Q: What does HSEsol give for AuCuCoSn [P3m1, #156] (under 10 GPa pressure)?
A: The theoretical band gap is 0.00 eV.

Q: What does rigid-ion Morse (force field) give for quicklime [P63/mmc, #194] (+1.5% (0001) biaxial strain)?
A: The volume is 14.1 Å³ per atom.
Experiment gives unstrained CaO (Fm-3m) a volume of 13.94 Å³/atom (298 K, diffraction).